Within GGA-PBE, HfZrNb2O8 (P-4m2, #115) ((001) biaxial strain, ε = +1.5%) is found to have a cell parameter a of 3.640 Å, a cell parameter along the c axis of 10.25 Å, a mass density of 7.136 g/cm3, an average nearest-neighbor distance ⟨d_NN⟩ of 2.071 Å, a minimum first-shell coordination distance d_min of Nb of 2.058 Å and a longest Nb–neighbour distance in the first coordination sphere of 2.061 Å.

Within TPSS, BaCdAsF (P4/nmm) (remark: doubtful: it includes the strain energy of another functional's geometry) is found to have a formation energy per atom of -1.88 eV per atom.

Zr3Sn (Fm-3m, #225) was studied in r²SCAN, where its formation energy per atom equals -0.23 eV per atom.

Within HSE06@PBE, PbF4 (I4/mmm, #139) (pressurized to 2 GPa) is found to have a calculated band gap of 3.75 eV.

Within MACE-MPA-0 (machine-learned potential), HfTa2O6 (P-3m1, #164) (remark: doubtful: it relaxed to a cell whose proportions differ from the given one's by over 8%) is found to have a lowest ω_opt(Γ) (< 0 if imaginary) of 61.13 cm⁻¹.

Within rVV10, Pb2Ge2Se3Te3 (Cm) is found to have a density of electronic states g(E) within roughly 0.2 eV on either side of the Fermi level of 0.604 states/eV per atom.

Ti2NbVO8 (Cmm2) (at 3 GPa) was studied in r²SCAN, where its density of electronic states g(E) within roughly 0.4 eV on either side of the Fermi level equals 0.315 states/eV per atom, its spin polarisation near the Fermi level equals 85.43 % and its largest on-site spin moment equals 1.567 Bohr magnetons.

Within GGA-PBE, Sn2STe (Pm, #6) ((010) biaxial strain, ε = -1.5%) is found to have an E_strain of 2.277 meV/atom and a mean in-plane stress (negative in compression) of -0.805 GPa.

YGaN2 (P-4m2, #115) (+0.75% uniaxial deformation along [001]) was studied in GGA-PBE, where its calculated smallest direct gap equals 1.659 eV.

rock-salt ZrN (Fm-3m, #225) was studied in GGA-PBE, where its density of electronic states g(E) within roughly 0.2 eV on either side of the Fermi level equals 0.339 states/eV per atom and its mean carrier speed at the Fermi energy equals 10.04 10⁵ m/s.

Within GGA-PBEsol, Sr2NbSnO6 (I4/m, #87) is found to have a mass density of 5.881 g/cm3, an average nearest-neighbor distance ⟨d_NN⟩ of 2.128 Å, a cell parameter a of 5.717 Å, a cell parameter along the c axis of 8.341 Å and a mean distance d_avg of the 6 nearest atoms from the Nb site of 1.997 Å.

Within GGA-PBE, LaRuSi (P4/nmm) (-4.5% biaxial strain in the (001) plane) is found to have a volume per atom of 21.2 Å^3/atom. Measurements on unstrained LaRuSi (P4/nmm) find a volume of 20.92 Å³/atom (diffraction).